We ran GGA-PBE on an ordered NiGe0.5Si0.5(010) slab (Pmn2_1) (thickness t = 16.0 Å) and found that its mean distance to the nearest neighbour is 2.327 Å, its distance between the film's outermost nuclei is 15.20 Å and its shortest distance between two atoms is 2.266 Å.
When the neutral V_Nb defect in MoNbN2 (P-6m2) (calculated in a cell of 36 atoms) is calculated with GGA-PBEsol, the mean outward shift of the defect site's first shell of neighbours is 0.093 Å and the largest shift of a host atom is 0.100 Å.
We ran r²SCAN on the As_Se defect (site 3 of 4) in ordered ZnS0.25Se0.75 (Cm) (x_As = 16.7%) and found that its calculated widest gap near the Fermi level is 1.629 eV and its calculated gap between filled and empty levels is 0.000 eV.
We ran GGA-PBE on a (100) film of HfO2 (about 10 Å thick, with Se for the outermost O) and found that its electron affinity is 4.72 eV.
We ran PBEsol+D3(BJ) on In3Al3AsP5 (Cm) and found that its electron effective mass is 0.15 electron masses.
We ran GGA-PBE on O substituting for N (next to 1 Hf and 5 Zr) in HfZr2N3 (I4/mmm) (1 in 15) and found that its density of states within about 0.4 eV of the Fermi level is 0.333 states/eV per atom.
When an ultrathin sheet of BN (Fmm2) (4 ML) is calculated with r2SCAN+rVV10, the calculated smallest direct gap is 4.653 eV. Experimentally, BN (hexagonal (layered), P63/mmc) has a smallest direct gap of 6.42 eV (film, 300 K, photocurrent excitation spectroscopy).
We ran WC on an ordered Sc0.5In0.5N(110) slab (P4/mmm) (thickness t = 11.4 Å) (remark: doubtful: it includes the strain energy of another functional's geometry) and found that its surface energy is 1.03 J/m².
We ran PET-OMAD-S (machine-learned potential) on BiW6Hf6Sb3 (R3) and found that its volume is 18.5 Å³ per atom.
When Al2Ni3Be (Cmmm) is calculated with PW91, the calculated band gap is 0.00 eV.
We ran r²SCAN on Ni4ThYB4C2 (Cmmm) and found that its formation energy is -0.55 eV per atom.
We ran GGA-PBEsol on the N_C defect in Sc2Sr2CAs2 (P-6m2) (1 of 4 replaced) and found that its density of states within about 0.4 eV of the Fermi level is 0.379 states/eV per atom.
We ran GGA-PBEsol on a NiCoSi4(11-20) slab (R-3m) (thickness t = 3.8 Å) and found that its work function is 4.73 eV.
When the B_N defect in Sr2N (R-3m) (x_B = 25%) is calculated with PBE+D3, the density of states within about 0.4 eV of the Fermi level is 0.673 states/eV per atom.
We ran r²SCAN on the Ga_Al defect in Al2CuRu (P4/mmm) (1 of 16 replaced) and found that its density of states within about 0.4 eV of the Fermi level is 0.275 states/eV per atom.
We ran PBE+D3(BJ) on ordered CdI1.5Cl0.5 (R-3m) and found that its volume is 33.5 Å³ per atom.